DFT results

Ti4CuNiAl6 in P-3m1
functional: hybrid DFT (HSE06)
net magnetic moment μ: 0.4 μB per atom

(1 1 0)-oriented Co4Pt3Pd2Ni surface in P4/mmm, film 3.8 angstroms in thickness
functional: DFT (PBEsol)
surface energy per unit area: 2.3 J/m²

(0 1 0)-oriented alpha-HGaO2 surface, film 5.9 angstroms in thickness
functional: DFT (PBEsol)
ionization potential (IP): 7.4 eV

Ag4Cu3Al in R3m, In(Ag) (site 1 of 4), site fraction 1/16
functional: PET-MAD-S 1.6 (machine-learned potential)
substitution energy E_sub: 0.0 eV

(10-10)-oriented Hf2AsP surface in R-3m, film 4.3 angstroms in thickness
functional: hybrid DFT (HSE06)
calculated Eg: 0.0 eV

Hf2NbSb in P4/mmm, Ta(Nb), site fraction 1/8
functional: OFR2
substitution energy E_sub: 0.2 eV

NaAlPb2O6 in R3, Al(Pb) (q = 0) (site 2 of 2), 40-atom supercell
functional: HLE17
total spin magnetic moment of the cell: 1 μ_B
largest single-site spin moment (m_max): 0.265 μ_B

Ni4ZnAl in C2/m
functional: PET-OMat-S (machine-learned potential)
bulk modulus B0: 167 GPa

Ra2CdBi2 in Ibam, Cd(i) (q = 0), 30-atom supercell, referenced to the pure elements
functional: DFT (PBEsol)
remark: doubtful: it relaxed to a cell whose proportions differ from the given one's by over 8%
E_form: 0.7 eV

AlB2-type TiB2 in P6/mmm, Al(Ti), site fraction 1/8
functional: DFT (r2SCAN)
DOS within ~0.4 eV of EF: 0.128 states/eV per atom

Cu3InSe4 in I-42m, (100) surface, 8.4 Å film
functional: HISS
DOS within ~0.2 eV of EF: 0.396 states/eV per atom

W5Si3 in C2/c, Bi substituting for W (15-fold site), 1 in 20
functional: MS-B86bl
DOS within ~0.4 eV of EF: 0.554 states/eV per atom

CePd2In in P63/mmc
functional: mBEEF
DOS within ~0.2 eV of EF: 1.155 states/eV per atom
spin polarization P close to the Fermi level: 55.61 %
largest single-site spin moment (m_max): 0.864 μ_B
measured: ordered moment 0.11 μB (for Ce, In NMR and NQR in the antiferromagnetic state)

PdTeI2 in P21/m, nanosheet, 1L
functional: r2SCAN+D3(BJ)
mean distance to the closest neighbouring atom: 2.789 Å
height difference Δz between the highest and lowest atoms: 7.287 Å
lattice parameter along the a axis: 4.012 Å
b-axis length: 7.004 Å

In8As5Sb3 in Pm, Ti(In) (site 8 of 8), site fraction 1/16
functional: r2SCAN+rVV10
remark: doubtful: it includes the strain energy of another functional's geometry
substitution energy E_sub: 0.3 eV

(0 1 0)-oriented InGaAs2 surface in Pmc21, film 7.2 angstroms in thickness
functional: DFT (PBEsol)
conduction band minimum below the vacuum level: 3.9 eV

In7AlPAs7 in Pmm2, Vac(In) (q = 0) (site 4 of 7), 32-atom supercell, referenced to the pure elements
functional: hybrid DFT (HSE06)
remark: doubtful: it includes the strain energy of another functional's geometry
E_form: 4.5 eV

Ga6Te4SeS in Cm
functional: N12
remark: doubtful: it includes the strain energy of another functional's geometry
formation energy from the elements: -0.4 eV atom⁻¹

(1 0 0)-oriented Rb2CuAuCl2Br4 surface in I4/mmm, film 3.7 angstroms in thickness
functional: r2SCAN+SOC
remark: doubtful: it includes the strain energy of another functional's geometry
surface energy per unit area: 0.2 J/m²

ScAlO3 perovskite, C(O) (site 1 of 2), x_C = 8.33%
functional: DD-RSH-CAM
calculated E_gap (HOMO-LUMO): 2.976 eV
total spin magnetic moment of the cell: 2 μ_B
largest single-site spin moment (m_max): 1.098 μ_B

(1 1 0)-oriented Hf2Pt2InSb surface in I-42d, film 8.9 angstroms in thickness
functional: DFT (LDA)
remark: doubtful: it includes the strain energy of another functional's geometry
surface energy per unit area: 2.1 J/m²

(1 0 0)-oriented TiPd2Au4 surface in C2/m, film 9.0 angstroms in thickness
functional: mBEEF
work function: 5.0 eV

PbSnSe2 in P-1, Vac(Pb) (q = 0), 32-atom supercell, referenced to the pure elements
functional: hybrid DFT (HSE06)
remark: doubtful
E_form: 1.5 eV

(0 1 0)-oriented SrLaCuTe3 surface in P21/m, film 8.7 angstroms in thickness
functional: DFT (PBEsol)
calculated Eg: 1.2 eV